First-principles data

Fe₁₄Y₂B (P4₂/mnm, no. 136)
functional: PBE0
lattice constant a: 8.849 Å
lattice constant c: 12.215 Å
lab value: a = 8.732, c = 11.946 Å (tetragonal, single crystal)

MgTa2O6 (P42/mnm)
functional: HSE06+D3
calculated least direct gap: 4.58 eV
lab value: band gap = 4.28 eV (absorption edge in optical transmission)

zinc-blende InSb (F-43m)
functional: revPBE
remark: without LO-TO splitting
highest zone-center phonon: 160 cm-1
lab value: highest zone-centre phonon = 180 cm⁻¹ (zinc blende, Raman spectroscopy)

Mn₂SiO₄ (manganese orthosilicate) (Pnma, no. 62)
functional: PBEsol, Reuss's bound at 300 K, on the crystal relaxed again in that
bulk modulus: 118 GPa
lab value: bulk modulus = 128 GPa (298 K, isothermal)